First-principles data

non-SCC DFTB (tight binding) predicts that SiO<sub>2</sub> (C2) has an average volume per atom of 16 Å^3/atom. In the lab, SiO2 (P3221) shows a volume of 12.56 Å³/atom (298 K, diffraction).
MACE-MPA-0 (machine-learned potential) predicts that B<sub>2</sub>Te<sub>5</sub> (I4/m) has an average volume per atom of 29 Å^3/atom.